crystal, space group, system, method, remark, result, experiment
Mo₂Y₂O₇, No. 227, -1% biaxial strain in the (001) plane, MACE-MPA-0 (machine-learned potential), -, E(ε) − E(0) 2.391 meV/atom; average in-plane stress (σxx + σyy)/2 (tensile > 0) -3.062 GPa, -
Pt2Ni3IrAl6, Amm2, -, HSE, doubtful: it includes the strain energy of another functional's geometry, ΔEf -0.92 eV atom⁻¹, -
Co₇Zr, No. 187, on the lattice of TiCo7, BLYP, -, electronic DOS in a window of about ±0.2 eV centered on the Fermi energy 1.226 states/eV per atom; spin polarization around the Fermi energy -35.73 %; highest spin moment of any atom 1.315 μB, -
TlMnF3, Pm-3m, -, HSE, -, net spin moment 0.00 μB per atom, -
GaZn₄Pt₂Si, No. 187, -, r²SCAN, -, lattice parameter a 4.197 angstrom; c 8.040 angstrom; calculated density 10.15 g/cm^3; average nearest-neighbor distance 2.528 angstrom, -
LaGaO3, Imma, -, SevenNet-0+D3(BJ) (machine-learned potential), -, mean atomic volume 11.9 Å³/atom, LaGaO3 (Pnma): volume 11.78 Å³/atom (diffraction)
CuNb₃, No. 65, -, r²SCAN, -, vt (polycrystal) 2.355 km/s; θD from the mean sound velocity 310.7 K, -
HgPbBeSe₃, No. 8, -, HSE, -, ΔEf -0.47 eV atom⁻¹, -
AlCuAg₂Te₄, No. 82, -, PET-MAD-S 1.6 (machine-learned potential), -, elastic modulus C44 12.33 GPa; Poisson's ratio (Hill) 0.415; longitudinal sound velocity vl (polycrystalline) 3.220 km/s; vt (polycrystal) 1.228 km/s; θD from the mean sound velocity 134.7 K, -
Cu₅Ag₂Al, No. 12, -, GGA-PBEsol, -, ΔEf -0.01 eV atom⁻¹, -
SnAl₂ZnO₆, No. 146, -, DD-r2SCANH, -, theoretical Eg 5.78 eV, -
AlMn₂Ti, No. 123, -, GGA-PBEsol, -, lattice parameter a 4.073 angstrom; c 3.068 angstrom; calculated density 6.028 g/cm^3; average nearest-neighbor distance 2.549 angstrom, -
AlHf₃, No. 223, -, r2SCAN+D3(BJ)-ATM, -, electronic DOS in a window of about ±0.2 eV centered on the Fermi energy 0.904 states/eV per atom, -
Zn₃BeSe₂Te₂, No. 25, -, PET-MAD-S 1.6 (machine-learned potential), -, mean atomic volume 24.1 Å³/atom, -
BaB₂HfO₆, No. 148, -, GGA-PBEsol, -, static dielectric constant 13.6, -
indium bismuthide (InBi), No. 129, +1.6% biaxial strain in the (110) plane, r²SCAN, -, lattice parameter a 4.879 angstrom; c 5.395 angstrom; calculated density 8.377 g/cm^3; average nearest-neighbor distance 3.092 angstrom; minimum distance from Bi to its nearest neighbors 3.092 angstrom; longest center-to-vertex distance in the Bi coordination polyhedron 3.092 angstrom, "unstrained InBi (B10, P4/nmm): a = 5.015, c = 4.771 Å"
Al₆N₅As, No. 146, -, GGA-PBEsol, -, harmonic mean of the directional hole effective masses 0.781 m₀, -
Au₆CsFrSe₄, No. 12, +0.8% biaxial strain in the (010) plane, r²SCAN, doubtful: it relaxed to a cell whose proportions differ from the given one's by over 8%, mean atomic volume 32.2 Å³/atom, -
NiFe₂Mn₃, No. 156, -, revTPSS, -, theoretical Eg 0.00 eV, -
CuCoNiW, No. 216, on the lattice of WRhCoCu, MGGAC, -, average band velocity magnitude at EF 3.196 10⁵ m/s; spin polarization around the Fermi energy 40.93 %, -
AgCa₂LiP₂, No. 187, -, GGA-PBEsol, -, mean atomic volume 19.6 Å³/atom, -
CuNiSrSi, No. 186, +1.6% uniaxial strain along [11-20], r²SCAN, -, electronic DOS in a window of about ±0.2 eV centered on the Fermi energy 0.417 states/eV per atom; E(ε) − E(0) 1.951 meV/atom; uniaxial stress (tension positive) 2.303 GPa, -
AgLaSe2, R-3m, -, MACE-MPA-0 (machine-learned potential), without LO-TO splitting, maximum zone-center phonon frequency (no LO-TO splitting) 146 cm⁻¹, -
CuGe₂, No. 12, -, HSE, -, theoretical Eg 0.00 eV, -
ZnBe₃S₃Te, No. 6, -, GGA-PBEsol, -, CBM effective mass 0.47 m₀, -
YFeB, P4/nmm, +2% biaxial strain in the (001) plane, LDA, -, mean atomic volume 15.4 Å³/atom, -
NaHg2LaP2, P-3m1, -, LDA, -, electronic DOS in a window of about ±0.2 eV centered on the Fermi energy 0.313 states/eV per atom, -
ZnNi₃Y₂Ge₄, No. 115, at 12 GPa, HSE, -, theoretical Eg 0.00 eV, -
MnNi5Cu2, I4/mmm, at 12 GPa, r2SCAN-L, -, electronic DOS in a window of about ±0.2 eV centered on the Fermi energy 0.785 states/eV per atom; spin polarization around the Fermi energy -11.39 %; highest spin moment of any atom 3.182 μB, -
NiFe₂B, No. 82, +1.5% uniaxial strain along [100], GGA-PBEsol, -, electronic DOS in a window of about ±0.4 eV centered on the Fermi energy 0.931 states/eV per atom; spin polarization around the Fermi energy -17.07 %; highest spin moment of any atom 1.877 μB; E(ε) − E(0) 0.558 meV/atom; uniaxial stress (tension positive) 1.398 GPa, -
C6H16I2N2Pd, C2/c, at 2 GPa, r²SCAN, -, CBM effective mass 1.05 m₀, -
CuSrSb, No. 129, on the lattice of SrCuBi, GGA-PBEsol, -, electronic DOS in a window of about ±0.2 eV centered on the Fermi energy 0.145 states/eV per atom; Poisson's ratio (Hill) 0.236; longitudinal sound velocity vl (polycrystalline) 3.445 km/s; vt (polycrystal) 2.024 km/s; θD from the mean sound velocity 224.5 K, "CuSrSb (P63/mmc): longitudinal speed of sound 4.24 km/s (at room temperature, by ultrasonic pulses, on a polycrystal); unstrained CuSrSb (P63/mmc): transverse speed of sound 2.5 km/s (polycrystal, 295 K, ultrasonic pulse), Debye temperature 279 K (polycrystal, from elastic constants, from room-temperature ultrasonic sound velocities)"